| crystal | space group | system | experimental value | theory | remark | result |
|---|---|---|---|---|---|---|
| orthorhombic Y3Cu4Ge4 | Immm, no. 71 | ε_[001] = +3%, uniaxial | - | PBEsol | - | V/N 17.3 A^3/atom |
| beta-CoB4O7 | - | opposite spins on successive (001) layers | - | r2SCANh | - | net spin moment 0.00 μB per atom |
| monoclinic Mg3Y4Fe2 | P2/m, no. 10 | - | - | PBEsol | - | polycrystalline P-wave velocity 4.304 km/s; transverse sound velocity vt of the polycrystalline aggregate 2.347 km/s; elastic-constant Debye temperature TD 272.5 K |
| monoclinic Hg3Sn2Se2Te3 | C2/m, no. 12 | - | - | MACE-MPA-0 (machine-learned potential) | - | ΔEf -0.18 eV atom⁻¹ |
| Co4FePtNi12 | P-1 | -1% uniaxial strain along [100] | - | r2SCAN | - | V/N 10.9 A^3/atom |
| tetragonal RbKCdO2 | I4mm, no. 107 | - | - | HSE06 | - | calculated electronic band gap 2.99 eV |
| tetragonal Sc5AuAg4 | P4/mmm, no. 123 | - | - | MS1 | - | ΔEf -0.52 eV atom⁻¹ |
| orthorhombic MgGa2Te4 | Ama2, no. 40 | - | - | PBEsol | doubtful: the gap is so narrow that the bands may be inverted | mh* (harmonic average over directions) 0.318 m0 |
| triclinic CuSiF6 | P-1, no. 2 | - | - | HSE06 | - | net spin moment 0.12 μB per atom |
| rutile PbO2 | - | +0.5% equibiaxial strain in (110) | unstrained PbO2 (β, P42/mnm): optical gap 1.7 eV | HSE06 | - | calculated electronic band gap 0.00 eV |
| Ga4AlAs3Sb2 | Imm2 | - | - | r2SCAN | - | electron band mass 0.05 m0 |
| Cu2NiO2 | C2/c | spins up-down-up-down | - | PBEsol+SOC | - | maximum spin magnetic moment on a single atom 1.272 μ_B; maximum magnitude of the site-projected orbital moment 0.146 μ_B; energy relative to the FM-initialized state 43.63 meV per Ni atom |
| MgGeO3 | Pbca | -2.25% biaxial strain in the (001) plane, other dimensions held | unstrained MgGeO3 (Pbca): optical gap 5.68 eV (polycrystal, 295 K, diffuse reflectance) | PBEsol | - | calculated electronic band gap 3.19 eV |
| ScMnPd6 | P4/mmm | - | - | LDA | - | stiffness matrix element C13 163.9 GPa; stiffness matrix element C33 254.6 GPa; stiffness matrix element C44 105.8 GPa; maximum spin magnetic moment on a single atom 3.705 μ_B; magnetocrystalline anisotropy per atom (positive favours an easy axis over an easy plane) -0.007 meV per atom; E_MCA/V (easy axis positive) -0.081 MJ/m³ |
| tetragonal MgInSnSb | P4mm, no. 99 | ε_[001] = +1.5%, uniaxial | - | r2SCAN | - | calculated electronic band gap 0.00 eV |
| tetragonal B2PSb | I-42d, no. 122 | - | - | PET-MAD-S 1.6 (machine-learned potential) | - | bulk elastic modulus 138 GPa |
| rhombohedral KBiSTe | R3m, no. 160 | - | - | SevenNet-0 (machine-learned potential) | - | lowest ω_opt(Γ) (< 0 if imaginary) 43.18 cm-1 |
| monoclinic Ag3P11 | Cm, no. 8 | -4.5% equibiaxial strain in (001) | - | PBEsol | - | electron band mass 0.41 m0 |
| urea (CH4N2O) | P-421m, no. 113 | at p = 2 GPa | CH4N2O (P-421m) at ambient pressure: volume 9.11 Å³/atom (293 K, diffraction) | LDA | - | V/N 7.5 A^3/atom |
| MgCo2BiO6 | R3 | -1% biaxial strain in the (0001) plane | - | PBEsol+DMFT | - | largest long-lived d-shell local moment in the paramagnetic state 0.482 μ_B; instantaneous d-shell moment (maximum over sites) 1.381 μ_B; quasiparticle mass enhancement factor m*/mb 1.430 |
| orthorhombic BaIn2 | Imma, no. 74 | - | - | HSE06 | - | calculated electronic band gap 0.00 eV |
| orthorhombic ordered Ti0.25Zr0.75Co | Pmmm, no. 47 | - | - | r2SCAN | - | unit cell dimension a 3.032 Å; b 4.348 Å; mass density 7.660 g/cm3; average distance from each atom to its closest neighbor 2.594 Å |
| rhombohedral CuNbO3 | R-3, no. 148 | - | - | r2SCAN | - | ΔEf -2.12 eV atom⁻¹ |
| beta-SnS | - | +2% equibiaxial strain in (010) | - | r2SCAN | - | maximum distance from Sn to its first-shell neighbors 2.960 Å; strain component in the direction normal to (010) -0.787 % |